crystal  symmetry  system  method  remark  result  experiment
cubic ZnAgYLa  F4̄3m, cubic  -  PET-OMat-S (machine-learned potential)  without LO-TO splitting  top zone-centre optical mode 123 cm^-1  -
orthorhombic Cu₅Au₃  Cmmm, orthorhombic  -1.2% biaxial strain in the (001) plane  EAM (force field)  -  wavenumber of the lowest-lying optical phonon at the Brillouin zone centre (negative if imaginary) 60.19 cm^-1  -
monoclinic Hg₄Be₂TeSe₅  Cm, monoclinic  -3% biaxial strain in the (001) plane  r2SCAN  -  cell volume per atom 24.6 Å³/atom  -
orthorhombic ZrAl₂O₅  Cmcm, orthorhombic  -  PBEsol  -  ΔEf -3.16 eV/atom  -
hexagonal AlAgO₂  P6₃/mmc, hexagonal  +1.5% biaxial strain in the (11-20) plane, other dimensions held  r2SCAN  -  average nearest-neighbor distance 1.982 Å; distance from aluminum to the closest atom in its first coordination shell 1.927 Å; maximum first-shell bond length around aluminum 1.945 Å  -
ScHf3Nb2  P-62m  on the lattice of ScHf3Zr2  PBEsol+SOC  -  density of states within about 0.2 eV of the Fermi energy 1.356 states/eV per atom  -
HfGeS2  R-3m  -  LDA  -  density of states within about 0.2 eV of the Fermi energy 0.412 states/eV per atom; average vF 6.820 10⁵ m/s  -
AuCuSc2Te4  I-42m  -  r2SCAN+SOC  -  directionally averaged hole effective mass (harmonic mean) 0.831 m₀  -
orthorhombic ZnHg₃CdSe₅  Imm2, orthorhombic  at 8 GPa  Stillinger-Weber (force field)  -  cell volume per atom 23.9 Å³/atom  -
triclinic Ga₂ZnSTe₃  P1, triclinic  -  PBEsol+D3(BJ)  -  cell volume per atom 26.0 Å³/atom  -
MnAgZnIn  P4mm  -2.25% uniaxial strain along [110], other dimensions held  PBEsol  doubtful: it relaxed to a cell whose proportions differ from the given one's by over 8%  theoretical band gap 0.00 eV  -
tetragonal Zn₆CuMn  P4/mmm, tetragonal  -2% biaxial strain in the (001) plane  HSE06  without LO-TO splitting  top zone-centre optical mode 210 cm^-1  -
orthorhombic ZnBeSe₂  Pmn2₁, orthorhombic  -  PBEsol  -  cell volume per atom 19.5 Å³/atom  -
tetragonal Ir₂BaSi₂  I4/mmm, tetragonal  -  r2SCAN  -  density of states within about 0.2 eV of the Fermi energy 0.213 states/eV per atom; Drude ħω_p (rms average over x, y and z) 3.362 eV; Drude ħω_p (ab-plane component) 2.872 eV; ωp ∥ c 4.171 eV; direction-averaged ρλ 29.77 10⁻¹⁶ Ω m²; in-plane ρ0 × λ (⊥ c) 35.85 10⁻¹⁶ Ω m²  -
monoclinic GaInSSe₂  Cc, monoclinic  -  PBEsol  without LO-TO splitting  top zone-centre optical mode 370 cm^-1  -
tetragonal GaAlIn₂Te₄  I4̄2m, tetragonal  -  WC  doubtful: it includes the strain energy of another functional's geometry  ΔEf -0.31 eV/atom  -
Al5N3O3  Pmm2  -  r2SCAN  -  cell length a 3.058 Å; cell parameter along the b axis 9.285 Å; lattice parameter c 4.369 Å; theoretical density 3.011 g cm⁻³; average nearest-neighbor distance 1.792 Å; Al–neighbour distance averaged over the 4 closest atoms 1.846 Å  -
orthorhombic Cd₄BeSeTe₄  Imm2, orthorhombic  -  LDA  -  directionally averaged hole effective mass (harmonic mean) 0.147 m₀  -
tetragonal IrRuCaAs₂  I4̄m2, tetragonal  -  PBEsol  -  density of states within about 0.2 eV of the Fermi energy 0.385 states/eV per atom; modulus of rigidity (Hill average) 34.21 GPa; E_VRH 88.58 GPa; single-crystal elastic constant C11 211.0 GPa; single-crystal elastic constant C12 102.0 GPa; single-crystal elastic constant C13 59.48 GPa  -
trigonal In₆NP₂As₃  P3m1, trigonal  -1% biaxial strain in the (0001) plane  N12  -  theoretical band gap 0.00 eV  -
Ag2HgZrS2TeSe  P1  -  PBEsol  without LO-TO splitting  top zone-centre optical mode 355 cm^-1  -
WC-type NbN  -  at 5 GPa  r2SCAN  -  K0 353 GPa  NbN (hexagonal epsilon-NbN, P63/mmc) at ambient pressure: bulk modulus 360 GPa (powder, synchrotron XRD in diamond-anvil cell)
trigonal Sc₂LaNO₂  P3̄m1, trigonal  -  r2SCAN  -  ρ(300 K) 13.8 μΩ·cm  -
monoclinic TiSrP₂O₈  C2/m, monoclinic  on the lattice of SrHfP2O8  SOGGA  -  average high-frequency dielectric constant 3.569; orientationally averaged refractive index in the long-wavelength limit 1.889  -